Calculated properties

| Compound | Space group | Case | Functional | Remark | Result | measured |
|---|---|---|---|---|---|---|
| Mg3Pt2Be3 | R-3m | - | anisotropic Eliashberg theory in PBEsol | - | anisotropic Eliashberg T_c 5.2 K | - |
| double perovskite Ba2ScTaO6 | Fm-3m | - | r2SCAN, of the electrons alone, at long wavelengths | - | refractive index (RI) 2.134; double refraction 0.000 | - |
| LiV2Os | F-43m | - | DFT (r2SCAN) | - | enthalpy of formation 0.07 eV per atom | - |
| Tl2InTaTe4 | I-42m | - | hybrid DFT (HSE06) | - | calculated bandgap energy 1.60 eV | - |
| KScO2 | R-3m | - | r2SCAN+rVV10 | - | net magnetic moment μ 0.00 μ_B/atom | - |
| RbBO2 | Fd-3m | - | DFT (r2SCAN) | - | volumetric mass density 4.95 g/cm3 | - |
| Sr2BiInO6 | R-3 | - | rev-vdW-DF2 | - | net magnetic moment μ 0.00 μ_B/atom | - |
| arcanite (dipotassium sulfate) | - | - | DFT (r2SCAN) | - | high-frequency dielectric constant ε_∞ 2.28; lowest optical phonon frequency 47 1/cm; highest Γ-point phonon frequency including LO–TO splitting 1189 1/cm; negative-permittivity bandwidth in the 770–1250 cm⁻¹ range 47 1/cm | - |
| LiSr2AgSb2 | Pmmn | - | DFT (r2SCAN) | - | high-frequency dielectric constant ε_∞ 10.15; lowest optical phonon frequency at Γ 34 1/cm; highest Γ-point phonon frequency including LO–TO splitting 396 1/cm | - |
| Tl3SbTe3 | R3m | - | r2SCAN+rVV10 | - | average volume per atom 35.4 Å3/atom | - |
| Fe3CuN | Pm-3m | - | DFT (r2SCAN) | - | max. atomic moment 2.51 μ_B; J_s 1.72 T; modulus of the electron spin polarization P(E_F) 74 %; ferromagnetic stabilization energy relative to the lowest competing magnetic order 21.4 meV per magnetic atom | Fe3CuN (Pm-3m): saturation magnetisation 1.6992 T (300 K, 10 nm thick polycrystalline film) |
| Sr2SnGeO6 | I4/m | - | DFT (r2SCAN) | - | ε_∞ (r2SCAN) 4.09 | - |
| Hf2In3CCl2 | P-3m1 | - | r2SCAN+rVV10 | - | volumetric mass density 7.58 g/cm3; decomposition energy (negative if stable) 30 meV atom⁻¹; cohesive energy E_c 5.01 eV per atom; density of states at the Fermi level 0.27 per eV per atom | - |
| MnPdAs | P-62m | double counting: fixed, kelvin: 600 | PBEsol+DMFT at 600 K with a fixed double counting, paramagnetic | - | DMFT gap in the paramagnetic phase 0.0 eV; largest dynamically screened local magnetic moment along a single axis in the paramagnetic phase (DMFT) 3.7 μ_B; maximum DMFT instantaneous local moment √⟨m_z²⟩ 3.84 μ_B | - |
| ThPaAl4 | F-43m | - | phonons alone in PBEsol, at 300 K | - | electron mean free path at 300 K 3.1 nm | - |
| SiICl | C2/m | - | r2SCAN+rVV10 with independent particles and HSE06's gap, where absorption reaches 1 per μm | by direct transitions alone, 0.11 eV above the indirect gap | photon energy at which the absorption coefficient reaches 1 μm⁻¹ 2.15 eV | - |
| trimagnesium diphosphide | R-3c | - | r2SCAN+rVV10 | - | static k value 13.5 | - |
| Cd2PI | Pna21 | - | DFT (r2SCAN) | - | minimum direct band gap in r2SCAN (starting point of the model) 1.66 eV | - |
| CaNbVO6 | P1 | - | r2SCAN+rVV10 | - | volumetric mass density 4.03 g/cm3; decomposition energy (negative if stable) 27 meV atom⁻¹; cohesive energy E_c 6.43 eV per atom | - |
| Na3TlCl4 | Pm-3m | - | DFT (r2SCAN) | - | calculated bandgap energy 2.59 eV | - |
| Ta2NiH | Cc | - | DFT (r2SCAN) | - | volumetric mass density 14.47 g/cm3; decomposition energy (negative if stable) -4 meV atom⁻¹; cohesive energy E_c 5.99 eV per atom; density of states at the Fermi level 0.52 per eV per atom | - |
| Sn12As2P7 | P3m1 | - | DFT (r2SCAN) | - | volumetric mass density 5.98 g/cm3; cohesive energy E_c 3.27 eV per atom; density of states at the Fermi level 0.296 per eV per atom | - |
| Li2PtN | P6/mmm | - | r2SCAN+rVV10 | - | smallest principal plasma frequency ħω_p 2.31 eV; solar absorption efficiency of a flat surface 51 %; −ε_1/ε_2 at 1550 nm 4.62; reflectance (1550 nm) 40 %; daylight transmittance at a film thickness of 10 nm 70 %; variation of reflectance R with polarisation at 1550 nm 85 points | - |
| BST 50/50 | P63/mmc | - | DD-r2SCANH with spin-orbit coupling | - | calculated bandgap energy 3.81 eV | BaSrTi2O6 (alloy, Pm-3m): band gap 3.46 eV (film, optical absorption edge) |
| RaTa2N4 | Amm2 | - | DFT (r2SCAN) | - | net magnetic moment μ 0.00 μ_B/atom | - |
| ZrTiAs | I4/mmm | - | r2SCAN+rVV10 | - | minimum plasma frequency over all directions 1.89 eV; largest principal value of the plasma frequency tensor 4.11 eV; root mean square Fermi velocity 4.36 10⁵ m/s; ρ_0λ 18.0 10⁻¹⁶ Ω m²; ρ × λ (best axis) 13.4 10⁻¹⁶ Ω m²; ρλ figure of merit along the least favorable axis 57.3 10⁻¹⁶ Ω m² | - |
| ferroelectric sodium nitrite | - | - | hybrid DFT (HSE06) | - | calculated bandgap energy 4.36 eV | optical gap 3.14 eV (293 K) |
| ZrCuSiAs | P4/nmm | - | r2SCAN+rVV10 | - | net magnetic moment μ 0.00 μ_B/atom | - |
| SrNpN3 | Pm-3m | - | hybrid DFT (HSE06) | - | calculated minimum direct band gap 0.83 eV | - |
| stannite CuMn2InSe4 | - | - | DFT (r2SCAN) | - | enthalpy of formation -0.74 eV per atom | - |
| YAuO2 | P63/mmc | - | hybrid DFT (HSE06) | - | calculated minimum direct band gap 3.62 eV | - |
| HgPSe2S | P-1 | - | r2SCAN+rVV10, averaged at 300 K | - | average hole effective mass 0.81 m_e | - |